Simulation summary

1. YSc$_{2}$InN$_{4}$ (I$\bar{4}$m2): PET-OMAD-S+D3(BJ) (machine-learned potential) V/N 12.0 Å^3/atom
2. LiHgB$_{12}$ (P6/mmm), on the lattice of LiHgC12: PBEsol (remark: doubtful: it relaxed to a cell whose proportions differ from the given one's by over 8%) average DOS within approximately ±0.4 eV of the Fermi level 0.393 states/eV per atom
3. cubic LaFeO$_{3}$ (Pm$\bar{3}$m), at 2 GPa: HSE06 largest atomic spin magnetic moment 4.258 μ_B [lab value: LaFeO3 (Pnma) at ambient pressure: ordered moment = 4 μB (for Fe, 290 K, neutron powder diffraction)]
4. MoSTe (R3m), +2.4% biaxial strain in the (0001) plane: PBE+D3(BJ) E$_{strained}$ − E$_{unstrained}$ 14.14 meV per atom, mean biaxial stress (tension positive) 4.648 GPa
5. Cs$_{5}$Cl$_{3}$Br$_{2}$ (Immm): PBEsol calculated band gap E$_{g}$ 4.41 eV
6. SnRuN$_{2}$ (R3m): r²SCAN+rVV10 average DOS within approximately ±0.2 eV of the Fermi level 0.376 states/eV per atom, mean carrier speed at the Fermi energy 2.666 10⁵ m/s
7. BaCaAl$_{7}$Ga (P2), +2% biaxial strain in the (010) plane, other dimensions held: PBE calculated band gap E$_{g}$ 0.00 eV
8. Pb2HfZrO6 (R3m), +1.2% biaxial strain in the (11-20) plane: PBE conduction-band effective mass 0.37 m_0
9. PbHfO$_{3}$ (P4mm): PBE V/N 14.6 Å^3/atom [lab value: PbHfO3 (Pbam): volume = 14.12 Å³/atom (diffraction)]
10. La$_{3}$Y$_{3}$TaNbS$_{14}$ (P1): PBEsol calculated band gap E$_{g}$ 0.98 eV
11. Pb4 S1 Se1 Te2 (#6): PET-OMAD-S (machine-learned potential) (remark: without LO-TO splitting) highest-frequency Γ mode without LO–TO splitting 189 cm-1
12. Cr$_{2}$HfTiN$_{4}$ (P2/m): revPBE (remark: doubtful: it includes the strain energy of another functional's geometry) formation energy per atom -1.15 eV atom⁻¹